DFT results

| Formula | Space group | Case | observed | Functional | Remark | Result |
|---|---|---|---|---|---|---|
| rorisite (CaFCl) | - | (001) in-plane biaxial strain of +3% | - | PET-OMat-S (machine-learned potential) | - | lattice thermal conductivity (κxx + κyy + κzz)/3 at room temperature 1.572 W/mK; κph(300 K) perpendicular to the c axis 1.781 W/mK; c-axis phonon thermal conductivity κph at room temperature 1.154 W/mK; κl,avg (300 K, no isotope scattering) 1.577 W/mK |
| 2H-elemental silicon | - | - | band gap = 1.2 eV (4-layer polytype, optical transmission) | DFT (r2SCAN) | - | calculated electronic band gap 0.62 eV |
| PdNiSi4 | P4/mmm | on the lattice of CoNiSi4 | - | DFT (r2SCAN) | - | calculated electronic band gap 0.00 eV |
| TiVC₂ | #123 | - | - | PET-OMAD-S (machine-learned potential) | - | formation energy from the elements -0.74 eV per atom |
| NiCu2Al3 | P4/mmm | - | - | PET-OMAD-S (machine-learned potential) | - | average volume per atom 12.5 Å³ per atom |
| Sc₂AlN₃ | #139 | uniaxial strain ε = +4.5% along [001] | - | DFT-LDA | doubtful: the gap is so narrow that the bands may be inverted | electron band mass 0.17 m_e |
| cristobalite-type BPO4 | I-4 | at 8 GPa | - | HSE06@PBE | - | calculated minimum direct energy gap 10.51 eV |
| defect chalcopyrite CdGa2S4 | I-4 | at 6 GPa | CdGa2S4 (I-4) at ambient pressure: band gap = 3.44 eV | DFT (PBEsol) | - | calculated electronic band gap 2.33 eV |